Computed values

At the OFR2 level, Ta2Se3 (P21/m, No. 11) (uniaxial strain ε = +1.5% along [100]) shows a computed band gap of 0.0 eV. At the MACE-MPA-0+D3(BJ) (machine-learned potential) level, IrSbTe (P213, No. 198) (+2% biaxial (111) strain at constant perpendicular cell length) shows an energy relative to the unstrained cell of 17.17 meV/atom and a mean in-plane stress, positive in tension of 5.906 GPa. According to DFT (PBEsol), delafossite SmCuO2 has a net moment of 1.2 μB/atom. At the DFT (r2SCAN) level, HfZr2Ni4Ge4 (Immm, No. 71) (uniaxial strain ε = -1% along [100]) shows a density of states within about 0.4 eV of the Fermi level of 0.406 states/eV per atom, an energy relative to the unstrained cell of 1.065 meV/atom and a uniaxial stress, positive in tension of -2.313 GPa. According to hybrid DFT (HSE06), Ba8Sn3GeP8 (P1) (-2.4% biaxial strain in the (001) plane, other dimensions held) has a computed band gap of 0.8 eV. According to DFT (PBEsol), TaNiB (Cmcm, No. 63) (at p = 8 GPa) has a volume of 11 Å³/atom. According to DFT (PBEsol), TaW2B4 (Immm) has an energy of formation of -0.5 eV/atom. At the DFT (LDA) level, L10 TiRh shows a mean Fermi velocity of 3.578 10⁵ m/s. As measured, MnCN2 (R-3m) has a band gap of 3.4 eV (powder, 295 K, N K-edge X-ray emission and absorption). According to DFT (PBEsol), MnCN2 (R-3m) has a computed band gap of 0.7 eV. At the AM05 level, Na2Mn3Cl8 (R-3m, No. 166) (↑↑ spin arrangement) shows a net moment of 1.2 μB/atom. According to DFT (r2SCAN), SnAu2GeP4 (I-42m, No. 121) has a density of states within about 0.2 eV of the Fermi level of 0.371 states/eV per atom. At the DFT (PBEsol) level, TiCo5Ni4 (P4/mmm, No. 123) shows an energy of formation of 0.0 eV/atom. According to rVV10, TaVS4 (C2/m, No. 12) has a net moment of 0.3 μB/atom. According to DFT (r2SCAN), LaMnTiSn2 (I-4m2, No. 119) (remark: doubtful) has a volume of 24 Å³/atom. At the rVV10 level, Xe (xenon) (P63/mmc, No. 194) (under biaxial strain of -3.6% in the (0001) plane) shows a volume of 51 Å³/atom. According to DFT (PBEsol), Cd2HgO3 (Imm2) (remark: without LO-TO splitting) has a top optical phonon of 447 cm-1.